First-principles data

Ti₂CuH₂ (space group No. 139), (100) face, 4.7 Å thin film
functional: r2SCAN
work function Φ: 3.62 eV

ZrMo₄, (100)-oriented film, parent-cubic {210} orientation, thickness of about 7 Å, with replacement of the outermost molybdenum by chromium
functional: PBEsol
work function Φ: 4.51 eV

Fe₄ZnGa (space group No. 12), (010) face, 8.1 Å thin film
functional: PBEsol
work function Φ: 4.73 eV

LaH₂Cl, neutral La vacancy (VLa) in a sheet, 72-atom host supercell
functional: r2SCAN
remark: doubtful: the cell's symmetry or starting geometry may have kept it from a lower structure
work function Φ: 5.07 eV

pyrite-type PdSe₂, (010) face, 9.0 Å thin film
functional: PBEsol
work function Φ: 4.76 eV
observed: PdSe2 (puckered pentagonal layered, Pbca): work function 4.88 eV (film, 20 layers, Kelvin probe force microscopy)

Ni₅Al₃ (space group No. 55), (100) face, 12.4 Å thin film
functional: HSE06
work function Φ: 4.40 eV

Au₃Sn₂Bi₂ (space group No. 12), (110) face, 12.1 Å thin film
functional: PBEsol
work function Φ: 4.45 eV

Zr₄AuIn₃ (space group No. 123), (110) face, 6.6 Å thin film
functional: PBEsol
work function Φ: 3.89 eV

WCo₃ (space group No. 139), (100) face, 5.3 Å thin film
functional: PBEsol
work function Φ: 4.85 eV

Cu3Zn (space group Pm-3m), (111) surface, 4.2 Å film
functional: LDA
remark: doubtful
work function Φ: 4.84 eV

TiCoNiZn (space group No. 216), (110) face, 6.1 Å thin film
functional: LDA
work function Φ: 4.75 eV

CoPt₅Ni₄ (space group No. 123), (110) face, 3.8 Å thin film
functional: HSE06
work function Φ: 5.16 eV